DFT results

1. PbAlS2F (space group P4/mmm, tetragonal): r2SCAN calculated direct gap Eg,dir 1.141 eV
2. BaSrHfTiO6 (space group F-43m, cubic), (001)-plane biaxial strain: -2.25%, cell clamped out of plane: r²SCANh calculated direct gap Eg,dir 3.885 eV
3. PbSbAsO6 (space group P312, trigonal), biaxially strained by +2% in the (0001) plane: GW (G0W0@PBE) calculated direct gap Eg,dir 3.699 eV
4. MoSSe (space group Imm2, orthorhombic): GFN1-xTB (tight binding) (remark: doubtful: it relaxed to a cell whose proportions differ from the given one's by over 8%) calculated direct gap Eg,dir 1.257 eV
5. layered LiNbO2, (0001)-plane biaxial strain: +3%, cell clamped out of plane: GW (G0W0@PBEsol) calculated direct gap Eg,dir 2.214 eV
6. NaAgTa2O6 (space group R3, rhombohedral), at 2 GPa: PBE calculated direct gap Eg,dir 1.989 eV
7. SiGe (space group P3m1): GFN1-xTB (tight binding) calculated direct gap Eg,dir 1.202 eV
8. NaBa2Ta3O10 (space group P4/mmm, tetragonal): B3LYP calculated direct gap Eg,dir 4.205 eV
9. HfZrS4 (space group P2_1/m, monoclinic): HSE06@PBE calculated direct gap Eg,dir 1.928 eV
10. Hf2SnGeO8 (space group Cmmm, orthorhombic), biaxially strained by -1.5% in the (010) plane: rev-vdW-DF2 calculated direct gap Eg,dir 2.206 eV
11. SnO2 (space group Fd-3m, cubic): PBEsol calculated direct gap Eg,dir 1.038 eV; vs observed: SnO2 (P42/mnm): band gap 3.6 eV (300 K, optical)
12. WMo3S8 (space group P-6m2, hexagonal): optB88-vdW calculated direct gap Eg,dir 1.406 eV
13. HfZr4S5Se5 (space group P3m1, trigonal): HSE06 calculated direct gap Eg,dir 1.501 eV
14. GeSi4C5 (space group Cm), at 4 GPa: PBE+D3(BJ) calculated direct gap Eg,dir 1.989 eV
15. InAl3N4 (space group Pmn2_1, orthorhombic): r²SCAN+rVV10 calculated direct gap Eg,dir 2.513 eV
16. rock-salt PbSe (space group Fm-3m), +2% biaxial strain in the (001) plane, other dimensions held: GW (G0W0@LDA) calculated direct gap Eg,dir 0.596 eV; vs observed: unstrained PbSe (rocksalt, Fm-3m): smallest direct gap 0.29 eV (300 K)